Within LDA, an aluminum arsenate(100) slab [Cmmm] (6.0-Å-thick slab) (remark: doubtful: the gap is so narrow that the bands may be crossed or inverted) is found to have a calculated band-gap energy of 0.1 eV.
a CdZn4SeTe4(11-20) slab [R3m] (4.3-Å-thick slab) was studied in r²SCAN, where its calculated band-gap energy equals 2.7 eV.
Within optB86b-vdW, a Pb3SSeTe(100) slab [C2/m] (19.5-Å-thick slab) is found to have a calculated band-gap energy of 0.5 eV.
Within r²SCAN+SOC, Ca2YAg [P4mm] is found to have a calculated band-gap energy of 0.0 eV.
Within r²SCAN+rVV10, a manganese monogermanide(10-11) slab [P6/mmm] (10.8-Å-thick slab) is found to have a calculated band-gap energy of 0.0 eV. When bulk MnGe (P213) is measured, the band gap is 0 eV (a metal, no gap).
YRhGe [Pnma] was studied in r²SCAN+SOC, where its calculated band-gap energy equals 0.0 eV.
The (11-20) surface of Ru2Ni2Cu3 [R3m] (3.9 Å film) was studied in HSE06, where its calculated band-gap energy equals 0.0 eV.
Within rev-vdW-DF2, Bi2InSbSTe5 [Pm] (remark: doubtful: the gap is so narrow that the bands may be crossed or inverted) is found to have a calculated band-gap energy of 0.1 eV.
Cu2Al2S2TeSe [Pm] was studied in HSE06, where its calculated band-gap energy equals 1.1 eV.
Within HSE06, La2GaTe [R-3m] is found to have a calculated band-gap energy of 0.0 eV.
A (100) film of SrScIn (about 7 Å thick (on the ordered crystal's own axes), with Al for the outermost In) was studied in HSEsol, where its calculated band-gap energy equals 0.0 eV.
γ-copper iodide [F-43m] was studied in r²SCAN, where its calculated band-gap energy equals 1.7 eV. Experiment gives it a band gap of 3.1 eV (γ, direct).